DFT results

With r²SCAN+D3(BJ)-ATM, we obtain for a (100)-oriented Al2Ga4AsSb5 surface (space group C2, monoclinic) (6.4 Å film) (remark: doubtful: it includes the strain energy of another functional's geometry) a γ_surf of 0.76 J/m2.
Calculations on Sc8CoAu5Cu2 (space group I4/mmm) with N12 (remark: doubtful: it includes the strain energy of another functional's geometry) yield an excess enthalpy over a mechanical mixture of P4/mmm Sc4Au3Cu and P4/mmm Sc4Co3Cu of 17.00 meV per atom.
With N12, we obtain for a (101)-oriented Sn4Cu surface (space group P4/nbm, tetragonal) (8.6 Å film) (remark: doubtful) a N(E) within ~0.2 eV of E_F of 0.394 states/eV per atom.
With HSEsol, we obtain for AgMgBa (space group I4/mmm, tetragonal) a N(E) within ~0.4 eV of E_F of 0.651 states/eV per atom.
Calculations on a thin (110)-oriented layer of lanthanum dititanate (about 12 Å thick (on the ordered crystal's own axes), with Se for the outermost O) with LDA+SOC yield a calculated band gap of 2.67 eV.
Calculations on BaAs2Te2Se6 (space group P-1) with r²SCAN yield a volume per atom of 31.8 Å³/atom.
With HSE06, we obtain for RbKN4 (space group C2/m) (remark: doubtful: it includes the strain energy of another functional's geometry) an E_f of 0.04 eV/atom.
With PBEsol, we obtain for a thin (100)-oriented layer of ZnCo2Sc2 (about 10 Å thick (on the ordered crystal's own axes), with Fe for the outermost Co) a magnetization M of 0.20 μB/atom.
With N12, we obtain for Ti3SiC (space group Cmcm, orthorhombic) a N(E) within ~0.4 eV of E_F of 0.637 states/eV per atom.
With PBEsol, we obtain for Co8RhIrRu4 (space group Pm, monoclinic) an average nearest-neighbor distance around Ir (CN = 12) of 2.607 Å and an average nearest-neighbor distance around Rh (CN = 12) of 2.610 Å.
Calculations on Si substituting for As in ZrPt5As (space group P4/mmm) (1 in 4) with r²SCAN+D3(BJ) yield a substitutional energy of -1.66 eV.
Calculations on a neutral Pt-on-Al antisite defect (Pt_Al) (8-fold site) in Al2Ni2PtRu (space group P4mm, tetragonal) (24-atom cell, from the pure elements) with HSE06 (remark: doubtful: it includes the strain energy of another functional's geometry) yield an E_form of 0.94 eV.
Calculations on Nb at the Ti position (Nb_Ti) in Ag3Ti3S8 (space group R-3m, rhombohedral) (1 in 6) with BEEF-vdW yield a N(E) within ~0.4 eV of E_F of 0.371 states/eV per atom.
With PBEsol, we obtain for a neutral Cu-on-Al antisite defect (Cu_Al) in Al4CuNi3 (space group Im-3m, cubic) (32-atom cell, from the pure elements) an E_form of 0.87 eV.
With r²SCAN, we obtain for Ir2NiCo (space group P4/mmm, tetragonal) (remark: doubtful: the cell and its end members may not have kept one structure) an excess enthalpy over a mechanical mixture of Pm-3m CoIr3 and Pm-3m CoNi3 of -39.56 meV per atom.
Calculations on Tl3Sr (space group Pm-3m, cubic) with optB88-vdW yield a calculated band gap of 0.00 eV.
Calculations on a (010)-oriented Zn2MgS3 surface (space group Imm2, orthorhombic) (17.4 Å film) with WC yield a conduction band minimum below the vacuum level of 3.96 eV.
Calculations on Re at the Nb position (Re_Nb) in RhNb (space group P4/mmm, tetragonal) (1 in 16) with MACE-MPA-0 (machine-learned potential) yield a substitutional energy of 0.32 eV.
Calculations on a neutral Ge-on-Sn antisite (next to 4 C) in Sn3Si3C4Ge2 (space group Cm) (36-atom cell, from the pure elements) with r²SCAN yield an E_form of 0.90 eV.
Calculations on a (110)-oriented GaCuPdHf surface (space group F-43m, cubic) (6.6 Å film) with HSE06 yield a N(E) within ~0.2 eV of E_F of 0.378 states/eV per atom.
With HSE12s+SOC, we obtain for zirconium tungstate (space group P-3m1, trigonal) a calculated band gap of 5.03 eV. In experiments on ZrW2O8 (P213), the optical gap is 4.0 eV (at an unstated temperature).
Calculations on ordered GaP0.375As0.5Sb0.125 (space group Pm, monoclinic) with DD-r²SCANH yield a calculated widest gap in the density of states around E_F of 1.167 eV and a calculated occupied-unoccupied gap of 1.167 eV.
With PBEsol, we obtain for In substituting for Ga in Ti3MoGa2 (space group P4/mmm) (1 in 8) a substitutional energy of 0.76 eV.
Calculations on InSbS (space group C2/m) with PET-OMat-S+D3(BJ) (machine-learned potential) yield a lowest optical phonon frequency at Γ (imaginary shown as negative) of 44.85 cm-1.
Calculations on a neutral Ca-on-Ir antisite defect (Ca_Ir) in IrMg4Ca (space group Pmma, orthorhombic) (24-atom cell, from the pure elements) with PBEsol yield an E_form of 2.88 eV.
With GAM, we obtain for Te at the Se position (Te_Se) (next to 1 Cd and 3 Hg) in HgCd2SSe2 (space group P3m1, trigonal) (1 in 8) a substitutional energy of 0.26 eV.
With HSE06, we obtain for the neutral Cs self-interstitial (Cs_i) in VNaCs2I6 (space group P-3m1, trigonal) (30-atom cell) a total spin magnetic moment of the cell of 7 μB and a max. atomic spin moment m_s of 2.762 μB.
Calculations on GaAlFeTa6 (space group P-6, hexagonal) with SevenNet-l3i5 (machine-learned potential) yield a bulk modulus K of 162 GPa.
With r²SCAN, we obtain for a (10-10)-oriented Al3RhMg2 surface (space group P63/mmc, hexagonal) (9.1 Å film) a mean nearest-neighbor separation of 2.708 Å, a height difference between the highest and lowest nuclei in the film of 7.723 Å and a shortest nearest-neighbor distance of 2.563 Å.
Calculations on a (110)-oriented Zn2IrTi surface (space group F-43m, cubic) (8.6 Å film) with HSE06 (remark: doubtful: the cells may differ in a second way, such as a distortion that only some of them made, so their differences needn't come from the stated change) yield a work function Φ of 4.33 eV.
With r²SCAN+rVV10, we obtain for a neutral Ni-on-B antisite defect (Ni_B) in Ni2HfB2 (space group I4/mmm, tetragonal) (25-atom cell, from the pure elements) an E_form of 1.98 eV.
Calculations on a (11-20)-oriented Ir3Mn surface (space group P-6m2, hexagonal) (4.0 Å film) with MACE-MPA-0 (machine-learned potential) yield a γ_surf of 2.55 J/m2.